DFT results

Calculations on PbSnO3 (P4mm) (on the lattice of PbTiO3) with DFT (LDA) yield a CBM effective mass of 0.32 m_0.

With DFT-PBEsol, we obtain for InS (Fm-3m) a formation energy from the elements of -0.46 eV/atom. Experimentally, InS (Pnnm) has a formation enthalpy of -138.1 kJ/mol (298.15 K).

With DFT (r2SCAN), we obtain for ScAlO3 (scandium aluminate) (C2/m) ((001) in-plane biaxial strain of -2.25%) a calculated band gap Eg of 4.54 eV.

Calculations on Sn4S2TeSe (Pm) with PET-OMAD-S (machine-learned potential) (remark: doubtful: it includes the strain energy of another functional's geometry) yield a formation energy from the elements of -0.37 eV/atom.

Calculations on L12-ordered Fe3Pt with PET-OMat-S (machine-learned potential) yield an atomic volume of 13.1 Å^3/atom. In experiments on Fe3Pt (Pm-3m), the volume is 12.97 Å³/atom (diffraction).

Calculations on Si5CGe4 (R3m) (uniaxially strained by +1% along [1-100]) with DFT-PBEsol yield an atomic volume of 19.1 Å^3/atom.

With PET-MAD-S 1.6 (machine-learned potential), we obtain for cubic barium titanate (Pm-3m) (uniaxially strained by +2% along [111]) an atomic volume of 12.9 Å^3/atom. Experiment gives unstrained BaTiO3 (Pm-3m) a volume of 12.86 Å³/atom (diffraction).

Calculations on AlGaP2 (P3m1) ((0001) in-plane biaxial strain of +2%) with DFT-PBE yield an atomic volume of 21.5 Å^3/atom.

With DFT-PBE, we obtain for MgNi2AgGe2 (Pmn21) (shear strain of +3.38% between the [100] and [010] directions) a mean density of states in a window of roughly ±0.4 eV centred on EF of 0.406 states/eV per atom, a total energy per atom referenced to zero strain of 0.775 meV per atom and a tangential stress of 0.418 GPa.

Calculations on TiAl (titanium aluminide) (Pnma) with DFT (r2SCAN) yield a mean density of states in a window of roughly ±0.4 eV centred on EF of 0.624 states/eV per atom.

With PET-OMAD-S (machine-learned potential), we obtain for B1 lead sulfide a Hill-averaged shear modulus GH of 25.23 GPa, a VRH-averaged elastic modulus E of 65.36 GPa, an elastic modulus C11 of 136.2 GPa, an elastic modulus C12 of 11.69 GPa, an elastic modulus C44 of 12.34 GPa and a Poisson's ratio (Voigt–Reuss–Hill average) of 0.295. As measured, PbS (Fm-3m) has a shear modulus of 31.9 GPa (galena, single crystal, 298 K), a Young's modulus of 70.2 GPa (300 K, ultrasonic pulse-echo), a C11 of 127 GPa (galena, single crystal, 298 K), a C12 of 29.8 GPa (cubic), a C44 of 24.8 GPa (300 K) and a Poisson's ratio of 0.28 (rock salt, ultrasonic sound velocity).

With PET-OMat-S (machine-learned potential), we obtain for Nb3V2N5 (I4/mmm) (-1.5% (001) biaxial strain, out-of-plane dimension fixed) a total energy per atom referenced to zero strain of 11.07 meV per atom and a mean in-plane stress (negative in compression) of -12.04 GPa.

Calculations on Ga3Al2InN6 (P31m) with LAK yield a hole effective mass (harmonic mean over directions) of 0.553 m_0.

With rigid-ion Morse (force field), we obtain for Mg2ZrO4 (Imma) (remark: without LO-TO splitting) a highest phonon wavenumber at q = 0 (without LO–TO splitting) of 808 cm^-1.

With DFT-PBEsol, we obtain for TiMoN2 (P63/mmc) ((0001) in-plane biaxial strain of +1%) an εzz (z normal to the (0001) plane) of -0.413 %.

With GW (G₀W₀@LDA), we obtain for HfSnS4 (P-3m1) a calculated band gap Eg of 1.87 eV.

With PBE0, we obtain for K2CuAs (Cmcm) (-2.25% (001) biaxial strain, out-of-plane dimension fixed) a calculated band gap Eg of 2.60 eV.

With DFT (LDA), we obtain for 2H-lead iodide (P-3m1) ((0001) in-plane biaxial strain of -2.25%) an atomic volume of 38.2 Å^3/atom. In the lab, unstrained PbI2 (P-3m1) shows a volume of 41.79 Å³/atom (diffraction).

Calculations on Ti2NbN3 (Immm) ((100) in-plane biaxial strain of +2%) with PW91 yield an atomic volume of 10.4 Å^3/atom.

Calculations on L10 AuAg (P4/mmm) (+3% [100] uniaxial strain, lateral dimensions fixed) with MACE-MPA-0 (machine-learned potential) yield a softest optical mode frequency at q = 0 (negative if unstable) of 79.83 cm^-1.

Calculations on ScLuIn2O6 (I-42m) with SevenNet-l3i5+D3(BJ) (machine-learned potential) yield an atomic volume of 12.8 Å^3/atom.

Calculations on GeSi2N4 (P21/m) (+1.6% biaxial strain in the (001) plane, other dimensions held) with HSE06@PBE yield a calculated band gap Eg of 4.63 eV.

Calculations on Ge3Sn (P3m1) with DFT-PBE yield a mean density of states in a window of roughly ±0.2 eV centred on EF of 0.083 states/eV per atom.

With DFT-PBEsol, we obtain for GaAlNSb (Pmc21) a D_calc of 5.301 g/cm3, an avg. NN distance rNN of 2.125 angstrom, an a-axis length of 3.635 angstrom, a unit-cell edge length b of 6.597 angstrom, a lattice parameter c of 6.074 angstrom and a mean bond length between the Sb site and its 4 nearest neighbours of 2.661 angstrom.

Calculations on Ni5Zn4Ga (P4/m) (-1.2% uniaxial strain along [001]) with DFT-PBE yield an a-axis length of 6.657 angstrom, a lattice parameter c of 2.744 angstrom, a D_calc of 8.532 g/cm3, an avg. NN distance rNN of 2.493 angstrom, a shortest Ni–X distance (X in the first shell) of 2.477 angstrom and a longest center-to-vertex distance in the Ni coordination polyhedron of 3.065 angstrom.

Calculations on Cr2Te3 (R-3) with DFT (LDA) (remark: doubtful) yield a mean density of states in a window of roughly ±0.2 eV centred on EF of 0.398 states/eV per atom and a spin polarization near the Fermi level of 29.04 %.

Calculations on Sc2YGaN4 (Pmmm) with DFT (r2SCAN) yield an atomic volume of 11.8 Å^3/atom.

With DFT-PBEsol, we obtain for HfZrSnGeO8 (I-4) a formation energy from the elements of -2.68 eV/atom.

With PET-OMAD-S (machine-learned potential), we obtain for TaAlN (P4/nmm) (remark: without LO-TO splitting) a highest phonon wavenumber at q = 0 (without LO–TO splitting) of 664 cm^-1.

Calculations on Mo3ReS8 (Imm2) (uniaxially strained by -0.75% along [100]) with rev-vdW-DF2 yield a calculated band gap Eg of 0.00 eV.

Calculations on Ba3Mg2Ta3Sb10 (Amm2) (lattice fixed to that of Ba3Mg2Zr3Sb10) with MS2 yield a mean density of states in a window of roughly ±0.4 eV centred on EF of 0.678 states/eV per atom.

Calculations on Mg2TiGeO6 (R3) (+1.6% biaxial strain in the (0001) plane, other dimensions held) with MACE-MPA-0 (machine-learned potential) yield a total energy per atom referenced to zero strain of 7.101 meV per atom and a mean in-plane stress (negative in compression) of 6.680 GPa.